compound  symmetry  system  method  remark  result  lab value
NbBi  #109  +1.6% biaxial strain in the (001) plane, other dimensions held  GGA-PBE  -  total energy per atom referenced to zero strain 9.227 meV per atom; mean biaxial stress (tension positive) 4.036 GPa  -
AuCu3Sn4  P2/m  +1.6% biaxial strain in the (001) plane  PBEsol+D3  -  density of states N(E) averaged over approximately EF ± 0.2 eV 0.354 states/eV per atom  -
CdSnO2  P4/nmm  -  PBE+D3(BJ)  -  direction-averaged hole mass mh (harmonic mean) 0.800 m₀  -
WMoS4  #160  -1.5% uniaxial strain along [1-100]  GFN1-xTB (tight binding)  doubtful: it relaxed to a cell whose proportions differ from the given one's by over 8%  mean atomic volume 17.0 Å^3/atom  -
MgZn5S6  #8  +2% uniaxial strain along [001]  GGA-PBE  -  total energy per atom referenced to zero strain 1.753 meV per atom; uniaxial stress (tension positive) 1.433 GPa  -
YScIn2N4  #10  -  GGA-PBEsol  -  me* 0.28 m₀  -
GdBSiO5  #152  -  PBE+U  -  enthalpy of formation -3.38 eV atom⁻¹  -
Li2Cu4BiAsO8  #99  -  SevenNet-0 (machine-learned potential)  -  modulus of rigidity (Hill average) 16.85 GPa; Hill-averaged Young's modulus 45.98 GPa; single-crystal elastic constant C11 77.21 GPa; single-crystal elastic constant C12 65.89 GPa; single-crystal elastic constant C13 44.72 GPa; single-crystal elastic constant C33 60.60 GPa  -
MnCo2Ge  #225  -  PET-OMat-S (machine-learned potential)  -  enthalpy of formation -0.27 eV atom⁻¹  formation enthalpy = -126.4 kJ/mol (powder, 298 K, high-temperature direct synthesis calorimetry)
Rb2CrF6  #225  -  GGA-PBEsol  -  net spin moment 0.22 μB/atom  -
Mg4SeTe3  #156  +1% biaxial strain in the (0001) plane  GGA-PBE  -  total energy per atom referenced to zero strain 1.208 meV per atom; mean biaxial stress (tension positive) 0.603 GPa  -
SiGe  #187  at 1 GPa  HSE06 hybrid DFT  -  computed Eg^dir 0.867 eV  -